Simulation summary

With evGW0@r²SCAN, we obtain for Cu₂CdSiS₂Se₂ (Fmm2) a computed E_g (direct) of 1.395 eV.
With rev-vdW-DF2, we obtain for 2H-tungsten disulfide (P6₃/mmc) ([11-20] axis strained uniaxially by +0.75%) a lowest optical phonon frequency at Γ (imaginary shown as negative) of 26.02 cm⁻¹, an average κ_L at 300 K of 122.7 W m⁻¹ K⁻¹, a κ_ph(300 K) perpendicular to the c axis of 182.6 W m⁻¹ K⁻¹, a c-axis lattice thermal conductivity at 300 K of 3.116 W m⁻¹ K⁻¹ and a lattice thermal conductivity (κ_xx + κ_yy + κ_zz)/3 at 300 K with one isotope per element of 170.4 W m⁻¹ K⁻¹. Measurements on unstrained WS2 (P63/mmc) find a thermal conductivity of 53 W/(m K) (bilayer), a thermal conductivity of 124 W/(m K) (in the basal plane, 295 K) and a thermal conductivity of 2.9 W/(m K) (along c, 295 K, frequency-domain thermoreflectance).
With r²SCAN, we obtain for GaP (Cmc21) a lattice constant a of 3.841 angstrom, a lattice parameter b of 6.653 angstrom, a cell length c of 6.335 angstrom, a theoretical density of 4.131 g/cm³, an avg. NN distance r_NN of 2.357 angstrom and a mean nearest-neighbour (NN) distance of phosphorus for a coordination number of 4 of 2.360 angstrom. In experiments on GaP (zincblende, F-43m), the density is 4.13 g/cm³ (300 K).
With HSE, we obtain for BaSr₂CaSe₄ (Cmmm) a largest normal-mode wavenumber at the simulation cell's Brillouin-zone center of 195.9 cm⁻¹ and an E_mix (ref. Ba₃CaSe₄ and Sr₃CaSe₄, both Cmmm) of -2.443 meV per atom.
With GGA-PBEsol, we obtain for MnNi₂O₆ (P-31m) an orientationally averaged effective hole mass (harmonic average) of 3.173 mₑ and a maximum local spin moment of 2.790 Bohr magnetons.
With PBEsol+DMFT, we obtain for FeCo (Amm2) a max. instantaneous d moment of 1.956 Bohr magnetons.
With PBEsol+SOC, we obtain for Ba₂ZnPb (Fm-3m) a volume of 35.1 Å³ per atom.
With HSE, we obtain for CsS (Immm) a computed E_g (direct) of 2.947 eV.
Calculations on wurtzite CdS (P63mc) (-2% uniaxial strain along [11-20]) with RS-DDH yield a computed VBM–CBM gap of 2.22 eV. Experimentally, unstrained CdS (P63mc) has a band gap of 2.42 eV.
With HSEsol, we obtain for Y₂AlN (C2/m) a density of states within about 0.4 eV of the Fermi energy of 0.389 states/eV per atom.
Calculations on PtTi₂S₃Se₃ (P3m1) with r²SCAN (remark: doubtful: the gap is so narrow that the bands may be crossed or inverted) yield a computed E_g (direct) of 0.338 eV.
With evGW0@r²SCAN, we obtain for Mg₂CdZnO₄ (P-4m2) (under 4 GPa pressure) a computed VBM–CBM gap of 3.55 eV.